Simulation summary

stannite Cu2MnSnS4, (110) in-plane biaxial strain of +1% by r2SCAN (remark: without LO-TO splitting) → highest-frequency Γ mode without LO–TO splitting 337 cm-1
intermetallic VCo2Zn in P4/mmm by r2SCAN (remark: without LO-TO splitting) → highest-frequency Γ mode without LO–TO splitting 295 cm-1
ilmenite-type LiNbO3 in R-3, (0001)-plane biaxial strain: +1%, cell clamped out of plane by r2SCAN (remark: without LO-TO splitting) → highest-frequency Γ mode without LO–TO splitting 780 cm-1; vs observed: unstrained LiNbO3 (R-3): highest zone-centre phonon = 738 cm⁻¹ (powder, Raman scattering)
Ba2Cu2CoO2Se2 in I4/mmm by r2SCAN (remark: doubtful: the run may have ended in a false, metastable or unconverged electronic or spin state; without LO-TO splitting) → highest-frequency Γ mode without LO–TO splitting 430 cm-1
Cu2CdPbSTe3 in Cm, on the lattice of Cu2CdGeSTe3 by SevenNet-0 (machine-learned potential) (remark: without LO-TO splitting) → highest-frequency Γ mode without LO–TO splitting 331 cm-1
Ga5AlN4As2 in P3m1 by PBEsol (remark: without LO-TO splitting) → highest-frequency Γ mode without LO–TO splitting 610 cm-1
intermetallic TiPt2Cu in I4/mmm by PBEsol (remark: without LO-TO splitting) → highest-frequency Γ mode without LO–TO splitting 242 cm-1
PdGe2TeS4Se in P1, cell parameters taken from PdPt2TeS4Se by r2SCAN+D3(BJ) (remark: without LO-TO splitting) → highest-frequency Γ mode without LO–TO splitting 309 cm-1
cubic Mn3Ga in Fm-3m by PBEsol (remark: without LO-TO splitting) → highest-frequency Γ mode without LO–TO splitting 270 cm-1
ordered YAl0.5In0.5O3 in Cm by PBEsol (remark: without LO-TO splitting) → highest-frequency Γ mode without LO–TO splitting 711 cm-1
lithium thallium bismuth oxide Li2TlBiO4 in I-42m by GAM (remark: doubtful: it relaxed to a cell whose proportions differ from the given one's by over 8%; without LO-TO splitting) → highest-frequency Γ mode without LO–TO splitting 445 cm-1
tin platinum selenide Sn2PtSe6 in P-31m by rev-vdW-DF2 (remark: without LO-TO splitting) → highest-frequency Γ mode without LO–TO splitting 227 cm-1